{"compound": "orthorhombic MnNiGe", "space_group": "Pnma", "method": "DFT (LDA)", "total magnetic moment per atom [μB per atom]": 1.03}
{"compound": "TiNi3Al4", "space_group": "I4/mmm", "method": "HSEsol", "total magnetic moment per atom [μB per atom]": 0.24}
{"compound": "Pt4Ni5", "space_group": "I4/mmm", "system": "(100) surface, 3.9 Å film", "method": "hybrid DFT (HSE06)", "remark": "doubtful: the cells may be in different spin or electronic states, so their differences needn't come from the stated change", "total magnetic moment per atom [μB per atom]": 0.91}
{"compound": "CrRu₂Sn", "space_group": "Fm-3m", "method": "DFT (PBEsol)", "remark": "not the ground state", "total magnetic moment per atom [μB per atom]": 0.52}
{"compound": "ordered Mn₂CoSi₀.₅Ge₀.₅", "space_group": "P-4m2", "method": "DFT (PBEsol)", "total magnetic moment per atom [μB per atom]": 0.75}
{"compound": "NiCu₃Al", "space_group": "R3m", "system": "(11-20) facet, 6.5 Å thick film", "method": "DFT (PBEsol)", "total magnetic moment per atom [μB per atom]": 0.05}
{"compound": "Fe2Co2PtNi", "space_group": "P-3m1", "system": "(10-10) surface, 14.0 Å film", "method": "DFT (LDA)", "total magnetic moment per atom [μB per atom]": 1.68}
{"compound": "Rb₃Mn₂Br₇", "space_group": "I4/mmm", "system": "(001) facet, 13.6 Å thick film", "method": "DFT (PBEsol)", "remark": "not the ground state", "total magnetic moment per atom [μB per atom]": 0.83}
{"compound": "LaCo2AsN", "space_group": "Cmcm", "method": "DFT (r2SCAN)", "total magnetic moment per atom [μB per atom]": 0.61}
{"compound": "cubic Laves phase EuPt₂", "method": "WC", "total magnetic moment per atom [μB per atom]": 2.27, "observed": "net moment 2.33 μB/atom (by magnetisation measurements, on a single crystal)"}
{"compound": "MnCo₂", "space_group": "Cmcm", "system": "(010) facet, 6.3 Å thick film", "method": "hybrid DFT (HSE06)", "remark": "doubtful", "total magnetic moment per atom [μB per atom]": 2.49}
{"compound": "ordered Na₀.₅Li₀.₅MnCl₃", "space_group": "R3", "method": "DFT (LDA)", "total magnetic moment per atom [μB per atom]": 1.00}